Simulation summary

Q: What does DFT-PBEsol give for rhombohedral Ga2In3AsSb4 in R3m, No. 160 (-2.25% uniaxial strain along [0001])?
A: The volume per atom is 31 A^3/atom.

As measured, Ga2SrO4 (phase not stated) has an optical gap of 4.7 eV (optical absorption).
Q: What does HISS give for cubic Ga2SrO4 in Fd-3m, No. 227?
A: The calculated band gap Eg is 4.7 eV.

Task: estimate the evGW0@r2SCAN result for Ag2CdSnBr6 in R3 (on the lattice of Na2CdSnBr6).
Answer: calculated band gap Eg 3.6 eV

Task: estimate the LAK result for rhombohedral Al2PSb in R3m, No. 160 (+1.2% biaxial strain in the (0001) plane).
Answer: volume per atom 26 A^3/atom

In the lab, V3B4 (Immm) shows a formation enthalpy of -486.6 kJ/mol (298 K).
Task: estimate the r2SCAN+D3(BJ)-ATM result for orthorhombic V3B4 in Immm, No. 71.
Answer: formation energy per atom -0.9 eV per atom

Task: estimate the PET-OMat-S (machine-learned potential) result for rhombohedral Sn2LiKBr6 in R3, No. 146.
Answer: formation energy per atom -1.3 eV per atom

Task: estimate the PET-OMAD-S (machine-learned potential) result for rhombohedral Hg3MgS2Se2 in R-3m, No. 166.
Answer: volume per atom 21 A^3/atom

Task: estimate the DFT-r2SCAN result for Sr3Ti2SnO9 in P-3m1.
Answer: effective mass of electrons 1.30 m0

Task: estimate the PET-OMAD-S (machine-learned potential) result for MgCd2Zn in Fm-3m (remark: doubtful: the cell is unstable against strain in DFT).
Answer: elastic modulus C11 45.93 GPa, elastic modulus C12 60.64 GPa and elastic modulus C44 10.57 GPa

Q: What does DFT-r2SCAN give for tetragonal Ga2AlPAs2 in I-4m2, No. 119 (remark: without LO-TO splitting)?
A: The highest phonon wavenumber at q = 0 (without LO–TO splitting) is 395 cm⁻¹.

Q: What does DFT-HSE06 give for LuSc2S4 in C2/m?
A: The volume per atom is 21 A^3/atom.

Q: What does RS-DDH give for cubic AgBC4N4 in P-43m, No. 215?
A: The calculated band gap Eg is 8.1 eV.

Measurements on unstrained ZnCdSe2 (alloy, F-43m) find a band gap of 2.1 eV (experimental value quoted from Adachi's 2009 compilation).
Q: What does r2SCAN0 give for tetragonal ZnCdSe2 in P-4m2, No. 115 (+2% biaxial strain in the (001) plane, other dimensions held)?
A: The calculated band gap Eg is 2.6 eV.

Q: What does DFT-r2SCAN give for cubic RuTa3 in Fm-3m, No. 225?
A: The λe-ph is 0.267 and the conduction-electron mean free path at 300 K is 12.15 nm.

Q: What does DFT-r2SCAN give for triclinic BiTlAg2I4Br2 in P1, No. 1 (on the lattice of Na2TlBiI4Br2) (remark: without LO-TO splitting)?
A: The highest phonon wavenumber at q = 0 (without LO–TO splitting) is 148 cm⁻¹.

Task: estimate the r2SCAN+SOC result for VW2 in I4/mmm (+3% shear strain between [001] and [110]).
Answer: calculated band gap Eg 0.0 eV